Calculations on ZrSn2PtSe8 in C2/m (under +1.5% shear between [001] and [010]) with DFT (PBEsol) yield a strain energy of 0.242 meV per atom and a τ_shear of 0.204 GPa.

With DFT (PBEsol), we obtain for Al2PAs in R3m a volume of 21.6 A^3/atom.

With DFT (PBEsol), we obtain for SnGe5N8 in R-3m ((11-20)-plane biaxial strain: -2.4%, cell clamped out of plane) a computed direct band gap of 1.633 eV.

Calculations on Ge2ZrTiO6 in P4mm with DFT (PBEsol) yield a computed band gap of 1.41 eV.

With DFT (PBE), we obtain for WC-type VN in P-6m2 a volume of 8.6 A^3/atom. Experiment gives VN (Fm-3m) a volume of 8.82 Å³/atom (293 K, diffraction).

With hybrid DFT (HSE06), we obtain for Al2NP in P3m1 ((0001) biaxial strain, ε = +2.4%) a computed band gap of 0.40 eV.

With PET-OMat-S (machine-learned potential), we obtain for ferroelectric LiTaO3 in R3c an elastic tensor component C44 of 89.08 GPa, a νH of 0.218, a longitudinal wave speed cL in a polycrystal of 5.718 km/s, a S-wave velocity of the polycrystalline material of 3.432 km/s and a Debye temperature from elastic wave velocities of 510.9 K. When it is measured, the C44 is 94 GPa (single crystal, 298 K), the Poisson's ratio is 0.207 (trigonal, 298 K, Hill average of single-crystal elastic constants), the longitudinal speed of sound is 6.19 km/s (acoustic velocity for backward Brillouin scattering), the transverse speed of sound is 3.6 km/s and the Debye temperature is 504 K (from elastic constants, tantalum-rich crystal).

With DFT (PBE), we obtain for Ca4BiAs in I4mm (at 1 GPa) a lowest optical-branch frequency at the BZ center (negative for an imaginary mode) of 68.90 cm-1.

Calculations on CsCl-type CsI in Pm-3m with PW91 yield a volume of 50.4 A^3/atom. Experiment gives it a volume of 47.62 Å³/atom (diffraction).

Calculations on BaTi3O6 in P4/mmm (at 12 GPa) with PET-OMat-S (machine-learned potential) yield a volume of 11.5 A^3/atom.

With DFT (PBEsol), we obtain for AlPO4 in I-4 (remark: doubtful: it includes the strain energy of another functional's geometry) a formation energy per atom of -2.73 eV per atom. Measurements on AlPO4 (phase not stated) find a formation enthalpy of -1733.8 kJ/mol (single crystal, 298 K).

With DFT (PBE), we obtain for La2LuAl3O9 in Cmmm (5 GPa) a cell length a of 5.291 Å, a b-axis lattice constant of 15.84 Å, a length of lattice vector c of 3.735 Å, a mass density of 7.189 g/cm3, an average nearest-neighbor distance of 2.011 Å and a distance from lanthanum to the closest atom in its first coordination shell of 2.609 Å.

Calculations on TaSTe in F-43m with DFT (r2SCAN) yield a volume of 24.8 A^3/atom.

With HSEsol, we obtain for cubic perovskite CaHfO3 in Pm-3m (1.5 GPa) a computed direct band gap of 5.635 eV.

Calculations on SnSiO4 in P63mc with DFT (PBEsol) yield a volume of 22.4 A^3/atom.

Calculations on wurtzite SiGe in P63mc (+2.4% biaxial strain in the (0001) plane) with GFN1-xTB (tight binding) yield a computed direct band gap of 0.511 eV.